According to DFT (PBEsol), the (1 1 0) surface plane of AuCuSn3 (P-1) (t_film = 7.6 Å) has a calculated VBM–CBM gap of 0.00 eV.

At the DFT (PBEsol) level, Cs2CaICl3 (Immm) shows a calculated VBM–CBM gap of 4.43 eV.

According to HSE06 hybrid DFT, GeSiN2O (Cc) has a calculated VBM–CBM gap of 5.59 eV.

At the HSE06 hybrid DFT level, the (10-10) surface plane of HfPtAl (P-62m) (t_film = 6.1 Å) shows a calculated VBM–CBM gap of 0.00 eV.

At the r2SCAN+SOC level, the (110) surface of MnCo4 (I4/m) (3.9 Å film) shows a calculated VBM–CBM gap of 0.00 eV.

According to HSE12, RhPSe (P2_13) has a calculated VBM–CBM gap of 2.11 eV.

At the r2SCAN meta-GGA level, the (110) surface of MnFeGa (I4mm) (7.3 Å film) shows a calculated VBM–CBM gap of 0.00 eV.

At the HSE06 hybrid DFT level, the (1 1 0) surface plane of Ta2W (Cmcm) (t_film = 9.4 Å) shows a calculated VBM–CBM gap of 0.00 eV.

At the HSE06 hybrid DFT level, the (10-10) surface of Sc3Ru2IrAl3 (P-62m) (17.6 Å film) shows a calculated VBM–CBM gap of 0.00 eV.

At the HISS level, the (0 0 1) surface plane of RuRh2 (I4/mmm) (t_film = 22.7 Å) shows a calculated VBM–CBM gap of 0.00 eV.

According to r2SCAN+D4, the (0 0 1) surface plane of calcium nitride (C2/m) (t_film = 15.1 Å) has a calculated VBM–CBM gap of 0.00 eV. Measurements on bulk Ca3N2 (α, anti-bixbyite, Ia-3) find a band gap of 1.55 eV.

At the HSE06 hybrid DFT level, the (0 1 0) surface plane of double perovskite Sr2CeIrO6 (t_film = 8.8 Å) (remark: doubtful) shows a calculated VBM–CBM gap of 0.53 eV. Experiment gives bulk Sr2CeIrO6 (P21/c) a band gap of 0.3 eV (activation fit to high-temperature resistivity).

At the HSE06 hybrid DFT level, the (0 1 0) surface plane of YSc2PtGa3Ge2 (Amm2) (t_film = 17.8 Å) shows a calculated VBM–CBM gap of 0.00 eV.

At the HSE06 hybrid DFT level, Ba2AgSbO6 (I4/m) shows a calculated VBM–CBM gap of 2.07 eV.

According to HSE06 hybrid DFT, the (1 1 0) surface plane of SrLaAgIn (F-43m) (t_film = 8.2 Å) has a calculated VBM–CBM gap of 0.00 eV.

At the HSEsol level, the (10-10) surface plane of SrMgAl4 (P6/mmm) (t_film = 4.0 Å) shows a calculated VBM–CBM gap of 0.00 eV.

At the HISS+SOC level, the (1 1 0) surface plane of Ca2PdAu (Fm-3m) (t_film = 10.0 Å) shows a calculated VBM–CBM gap of 0.00 eV.

At the HSE06 hybrid DFT level, the (110) surface of Zr2RuPd (P4/mmm) (9.1 Å film) shows a calculated VBM–CBM gap of 0.00 eV.

At the DFT (PBEsol) level, the (100) surface of Mg2PtPd3 (Cmmm) (6.0 Å film) shows a calculated VBM–CBM gap of 0.00 eV.

At the HISS level, the (11-20) surface plane of ScCuIn (P6_3/mmc) (t_film = 9.0 Å) shows a calculated VBM–CBM gap of 0.00 eV.

At the HSE06 hybrid DFT level, the (1 1 0) surface plane of VNi2Zn (P4/mmm) (t_film = 7.2 Å) shows a calculated VBM–CBM gap of 0.00 eV.

According to HSE06 hybrid DFT, MnNiSn (F-43m) has a calculated VBM–CBM gap of 0.00 eV.

At the HSE06 hybrid DFT level, HgZnSeTe (Pmn21) shows a calculated VBM–CBM gap of 0.50 eV.

At the HSEsol level, the (11-20) surface plane of In2GaPSb2 (P3m1) (t_film = 8.7 Å) shows a calculated VBM–CBM gap of 1.35 eV.